Crystal, Symmetry, System, Method, Result, measured
NaLiFe₂F₆, Amm2, -1% uniaxial strain along [001], PBEsol, cell parameter a 7.456 Å; lattice constant b 2.832 Å; length of lattice vector c 10.08 Å; ρ 3.991 g/cm^3; mean NN distance 2.068 Å; minimum distance from Fe to its nearest neighbors 2.047 Å, -
PtNi5, Cmmm, spins ferromagnetic, PBE, cell parameter a 3.620 Å; lattice constant b 10.78 Å; length of lattice vector c 3.616 Å; ρ 11.50 g/cm^3; mean NN distance 2.509 Å, -
thortveitite-type indium germanate, C2/m, +1% uniaxial strain along [010], PBEsol, cell parameter a 6.635 Å; lattice constant b 8.958 Å; length of lattice vector c 4.947 Å; ρ 5.627 g/cm^3; mean NN distance 1.824 Å; minimum distance from In to its nearest neighbors 2.129 Å, "In2Ge2O7 (C2/m): a = 6.647, b = 8.773, c = 4.918 Å (300 K, X-ray diffraction, on the paper's own axes)"
Nb2WMoS8, Cm, -3.6% biaxial strain in the (100) plane, PBE+D3(BJ), cell parameter a 12.01 Å; lattice constant b 3.115 Å; length of lattice vector c 10.82 Å; ρ 5.994 g/cm^3; mean NN distance 2.399 Å; minimum distance from Mo to its nearest neighbors 2.392 Å, -
VSnSe₄, P3m1, at 1.5 GPa, PBE+D3(BJ), cell parameter a 3.618 Å; length of lattice vector c 11.53 Å; ρ 6.169 g/cm^3; mean NN distance 2.599 Å; average of the 6 shortest interatomic distances from the V site 2.533 Å, -
Ba₄Ti₃O₁₀, Cmce, -0.75% uniaxial strain along [010], PBEsol, cell parameter a 5.648 Å; lattice constant b 5.609 Å; length of lattice vector c 29.22 Å; ρ 6.121 g/cm^3; mean NN distance 2.138 Å; minimum distance from Ba to its nearest neighbors 2.726 Å, -
CoPd₃Si₄, Pm, at 8 GPa, PBE, cell parameter a 5.484 Å; lattice constant b 3.274 Å; length of lattice vector c 6.040 Å; ρ 7.511 g/cm^3; mean NN distance 2.351 Å; average of the 10 shortest interatomic distances from the Pd site 2.622 Å, -
Zr₂Pt₃S₂Se₈, P-3m1, +2.4% uniaxial strain along [11-20], PBE+D3(BJ), cell parameter a 3.722 Å; length of lattice vector c 26.68 Å; ρ 7.482 g/cm^3; mean NN distance 2.547 Å; minimum distance from Pt to its nearest neighbors 2.504 Å; maximum first-shell bond length around platinum 2.529 Å, -
ZrTi₃Si₃Ge, Pm, -, PBEsol, cell parameter a 5.092 Å; lattice constant b 3.640 Å; length of lattice vector c 7.148 Å; ρ 5.242 g/cm^3; mean NN distance 2.509 Å; conventional-cell β 110.5 °, -
MnAlO₃, P-1, +1.2% biaxial strain in the (001) plane, PBE, cell parameter a 4.871 Å; lattice constant b 5.006 Å; length of lattice vector c 5.172 Å; ρ 4.402 g/cm^3; mean NN distance 1.884 Å; minimum distance from Mn to its nearest neighbors 1.879 Å, -
Hf3TiN4, C2/m, +1.5% biaxial strain in the (010) plane, PBE, cell parameter a 10.65 Å; lattice constant b 3.145 Å; length of lattice vector c 5.588 Å; ρ 11.51 g/cm^3; mean NN distance 2.237 Å; minimum distance from Hf to its nearest neighbors 2.238 Å, -
BAlAsSb, Pmm2, +1% uniaxial strain along [010], PBEsol, cell parameter a 3.774 Å; lattice constant b 3.875 Å; length of lattice vector c 5.639 Å; ρ 4.721 g/cm^3; mean NN distance 2.287 Å; minimum distance from As to its nearest neighbors 2.201 Å, -
PdNi₅GeSi₅, Pmm2, -, PBEsol, cell parameter a 3.104 Å; lattice constant b 3.262 Å; length of lattice vector c 14.26 Å; ρ 7.047 g/cm^3; mean NN distance 2.318 Å, -
B2 MgAu, -, at 12 GPa, PBEsol, cell parameter a 3.149 Å; ρ 11.76 g/cm^3; mean NN distance 2.727 Å; minimum distance from Mg to its nearest neighbors 2.727 Å; maximum first-shell bond length around magnesium 2.727 Å; ΔV/V -9.561 %, "MgAu (CsCl type (B2), Pm-3m) at ambient pressure: a = 3.266 Å"
ZrTiNb₂N₄, C2/m, +2% uniaxial strain along [100], PBE, cell parameter a 10.61 Å; lattice constant b 3.104 Å; length of lattice vector c 5.395 Å; ρ 7.218 g/cm^3; mean NN distance 2.176 Å; minimum distance from Ti to its nearest neighbors 2.147 Å, -
SnGa₄Se₇, Pc, -0.5% uniaxial strain along [001], r²SCAN, cell parameter a 7.647 Å; lattice constant b 6.752 Å; length of lattice vector c 13.08 Å; ρ 4.867 g/cm^3; mean NN distance 2.428 Å; minimum distance from Sn to its nearest neighbors 2.775 Å, "SnGa4Se7 (Pc): a = 7.577, b = 6.666, c = 13.023 Å (293 K, X-ray diffraction, on the paper's own axes); unstrained SnGa4Se7 (monoclinic, Pc): density 5.009 g/cm³ (single crystal, X-ray density)"